DFT results

crystal & symmetry & system & functional & remark & top optical phonon [cm-1] & experimental value \\
\hline
NaAgCr2F8 & Immm & - & PET-OMat-S (machine-learned potential) & without LO-TO splitting & 544 & - \\
NbSi₄C₃Ge₂ & P3m1, #156 & - & MACE-MPA-0 (machine-learned potential) & without LO-TO splitting & 740 & - \\
Li₂TiO₃ (lithium metatitanate) & C2/c, #15 & - & PBEsol & without LO-TO splitting & 703 & - \\
Li3Zn & Fm-3m & - & MACE-MPA-0 (machine-learned potential) & without LO-TO splitting & 350 & - \\
ordered Nb₀.₅Ta₀.₅ & P4/mmm, #123 & - & AM05 & without LO-TO splitting & 193 & - \\
nitratine (sodium nitrate) & - & +1.5% equibiaxial strain in (0001) & PBEsol & without LO-TO splitting & 1409 & NaNO3 (R-3c): highest zone-centre phonon = 1384 cm⁻¹ (powder, film, micro-Raman) \\
WS₂ (tungsten disulfide) & - & freestanding sheet, biaxially strained in plane by +2% & rSCAN & without LO-TO splitting & 429 & - \\
B3 aluminum arsenide & - & +1% equibiaxial strain in (001) & PBE & without LO-TO splitting & 342 & unstrained AlAs (zinc blende, F-43m): highest zone-centre phonon = 363 cm⁻¹ (Raman) \\